Compound & Space group & Case & lab value & Functional & Remark & Result \\
\hline
Gd5Al2Sb6 & Pbam & - & - & PBE+U & - & largest spin moment on one atom 7.060 μB \\
CdCoF4 (cadmium cobalt fluoride) & P4/mmm & - & - & LDA+U & - & largest spin moment on one atom 2.777 μB \\
Pb2FeNbO6 & Pmm2 & spins alternating (001) planes & PbFe0.5Nb0.5O3 (alloy, rhombohedral perovskite, R3): ordered moment = 0.8 μB (polycrystal, for Fe, 77 K, neutron diffraction) & LAK & - & largest spin moment on one atom 4.115 μB \\
Na2NiP2O7 & C2/c & - & - & r²SCAN & - & largest spin moment on one atom 1.710 μB \\
RbKMnO2 (rubidium potassium manganese oxide) & C2/c & - & - & PBE+U & - & largest spin moment on one atom 4.460 μB \\
NiAlF5 & C2/m & -1.6% biaxial strain in the (001) plane & - & PBEsol+U & - & largest spin moment on one atom 1.800 μB; energy relative to the unstrained cell 5.548 meV/atom; mean in-plane stress, positive in tension -5.126 GPa \\
pyrophanite (manganese titanate) & R-3 & (0001) biaxial strain, ε = -1.5% & unstrained MnTiO3 (R-3): ordered moment = 4.55 μB (powder, for Mn, 4.2 K, neutron diffraction) & PBE & - & largest spin moment on one atom 3.805 μB \\
FePb2TaO6 (iron lead tantalum oxide) & Fm-3m & - & FePb2TaO6 (alloy, R3m): ordered moment = 3.08 μB (for Fe, 10 K, neutron powder diffraction) & r²SCAN & not the ground state & largest spin moment on one atom 4.152 μB \\
Bi2FeAlO6 (bismuth iron aluminum oxide) & R3 & +2.4% axial strain along [1-100] at fixed cross-section & - & HSE06 & not the ground state & largest spin moment on one atom 4.195 μB \\
MnNiCl4 & - & sheet, on the lattice of CdNiCl4 & - & PBEsol & - & largest spin moment on one atom 4.428 μB \\
Na2Cr3BiO8 (sodium chromium bismuth oxide) & R-3m & - & - & PBE+U & - & largest spin moment on one atom 2.940 μB \\
Ba2CoBiO6 (barium cobalt bismuth oxide) & I4/mmm & - & - & PBE+U & - & largest spin moment on one atom 2.910 μB \\
LuFe2O4 & R-3m & spins alternating (10-10) planes & - & PBE & - & largest spin moment on one atom 3.639 μB \\
NaNiV2O7 (sodium nickel vanadium oxide) & P2/c & - & - & PBE+U & - & largest spin moment on one atom 1.350 μB \\
manganese dioxide & Fd-3m & FM & MnO2 (rutile, P42/mnm): ordered moment = 2.34 μB (for Mn, neutron scattering) & WC & - & largest spin moment on one atom 2.488 μB \\
LaLuFe2O6 & R32 & - & - & HSE03 & - & largest spin moment on one atom 3.963 μB \\
Mn2PI & Cm & - & - & r²SCAN & - & largest spin moment on one atom 4.078 μB \\
Ba2ZrRuO6 & P4/mmm & - & - & AM05 & not the ground state; doubtful & largest spin moment on one atom 0.001 μB \\
ordered Hf0.5Ti0.5Fe2 & P-3m1 & - & - & PBE & - & largest spin moment on one atom 1.800 μB \\
Ca2CoTaO6 (calcium cobalt tantalum oxide) & P21/m & - & - & r²SCAN & - & largest spin moment on one atom 2.980 μB \\
KSc2CrF10 (potassium scandium chromium fluoride) & Pmma & - & - & PBE+U & - & largest spin moment on one atom 2.910 μB \\
K2Ni2Nb4O13 (potassium nickel niobium oxide) & C2/m & - & - & r²SCAN & - & largest spin moment on one atom 1.680 μB \\
CsLiMn3O6 (cesium lithium manganese oxide) & C2 & - & - & r²SCAN+rVV10 & - & largest spin moment on one atom 3.593 μB \\
SrNi2Ta2O7 & I4/mmm & - & - & PBE+U & - & largest spin moment on one atom 0.970 μB \\